Simulation summary

## YAl$_3$B$_4$O$_{12}$ (space group R32, No. 155), at a pressure of 16 GPa
DD-r2SCANH results
calculated lowest direct band-gap energy E$_{dir}$: 9.361 eV
experimental value: YAl3B4O12 (R32) at ambient pressure: optical gap 7.5 eV (ultraviolet transmission cutoff)